Simulation summary

At the LDA+U level, CuYF6 (space group R-3m) (remark: doubtful) shows an electron effective mass of 0.96 m_e.
At the HSE06+D3(BJ) level, C2H7N3Se2 (space group P-1) shows a formation energy of 0.0 eV/atom.
According to vdW-DF2, Mg2SSe (space group I-42d) has a formation energy of -1.6 eV/atom.
According to RS-DDH, ZrTiO4 (space group C2/m) (+3% uniaxial strain parallel to [001]) has a calculated smallest direct gap of 5.321 eV and a median energy of the optical transitions of 9.054 eV. Experiment gives unstrained ZrTiO4 (alloy, Pbcn) a band gap of 3.65 eV (diffuse reflectance at room temperature).
According to PET-MAD-S 1.6 (machine-learned potential), CuIrNb2Ti2 (space group P4/mmm) (remark: doubtful: the cell is unstable against strain in DFT) has an elastic constant C44 of 90.10 GPa and a Poisson's ratio (Hill average) of 0.356.
At the r2SCAN meta-GGA level, TiCaN2O8 (space group C2/m) shows a volume of 11 Å³/atom.
According to GLLB-SC, CaMg2S3 (space group C2/m) has a calculated band gap of 5.5 eV.
At the r2SCAN meta-GGA level, GaFeO3 (space group P63/mmc) shows a magnetic moment of 1.0 μB/atom. In the lab, GaFeO3 (orthorhombic Pc2_1n, Pna21) shows a saturation moment per atom of 0.09 μB (ceramic, 5 K, vibrating sample magnetometry).
At the HSE06 hybrid DFT level, Al7NP6 (space group R3m) (lattice parameters set to Ga7NP6 values) shows a calculated smallest direct gap of 1.556 eV.
At the HSE03 level, Pt9Pd2Mn (space group P4/mmm) shows a density of states within about 0.4 eV of the Fermi level of 0.689 states/eV per atom, a spin polarisation near the Fermi level of -26.10 % and a largest spin moment on one atom of 4.354 μB.
According to r2SCAN-L, Li3VO4 (space group I-42m) has a calculated smallest direct gap of 4.059 eV. Experimentally, Li3VO4 (Pmn21) has an optical gap of 3.87 eV (single crystal, UV-visible transmission edge).
At the rVV10 level, borazine (BNH2) shows a volume of 9 Å³/atom. Measurements on it find a volume of 10.14 Å³/atom (diffraction).
According to HSE06 hybrid DFT, Cs2N3I (space group P4/mbm) (remark: doubtful: it includes the strain energy of another functional's geometry) has a formation energy of -0.7 eV/atom.
At the r2SCAN meta-GGA level, InNi2La2 (space group P4/mbm) shows a lattice constant a of 7.627 Å, a lattice constant c of 3.868 Å, a density of 7.528 g/cm³, a mean distance to the nearest neighbour of 2.799 Å, a shortest distance from La to its first shell of neighbours of 2.937 Å and a longest distance from La to its first shell of neighbours of 3.003 Å. When InNi2La2 (P4/mbm) is measured, a = 7.645, c = 3.891 Å (tetragonal Mo2FeB2 type, single crystal, powder XRD).
At the revTPSS level, Hf2AlLiO6 (space group Pmm2) shows a calculated band gap of 2.3 eV.
At the r2SCAN meta-GGA level, UOs2 (space group Fd-3m) (remark: doubtful) shows a volume of 18 Å³/atom. As measured, UOs2 (Fd-3m) has a volume of 17.68 Å³/atom (diffraction).
According to DFT (PBEsol), KS (space group P-62m) has a formation energy of -1.0 eV/atom. Measurements on it find a formation enthalpy of -432 kJ/mol for K2S2 (powder, 298.15 K, National Bureau of Standards selected value from evaluated thermochemical measurements).
According to HSE06 hybrid DFT, Zn2HgBeS4 (space group R3m) has an electron effective mass of 0.22 m_e.
At the DFT-LDA level, HgAg2SiS3Se (space group Cm) (remark: doubtful: it includes the strain energy of another functional's geometry) shows a formation energy of -0.4 eV/atom.
At the DFT-LDA level, C4H4GaI3N2 (space group P-1) (at a pressure of 6 GPa) shows a volume of 14 Å³/atom. In the lab, C4H4GaI3N2 (P-1) at ambient pressure shows a volume of 19.56 Å³/atom (123 K, diffraction).
At the DFT (PBEsol) level, ScRbSSe (space group R3m) shows a hole mass (harmonic mean over directions) of 0.417 m_e, a shear modulus (Hill average) of 29.32 GPa, a Young's modulus (Hill average) of 72.96 GPa, an elastic constant C11 of 87.64 GPa and an elastic constant C12 of 25.31 GPa.
According to r2SCAN meta-GGA, Bi4Cu2Mg2Ba3 (space group P-3m1) (under biaxial strain of -2% in the (0001) plane) has a volume of 31 Å³/atom.
At the r2SCAN+rVV10 level, Sn4PdNiFe2Ta4 (space group I-4) shows a formation energy of -0.2 eV/atom.
At the CAM-B3LYP level, Na2MgSiSe4 (space group I-42m) (lattice parameters set to MgAg2SiSe4 values) shows a calculated band gap of 5.6 eV.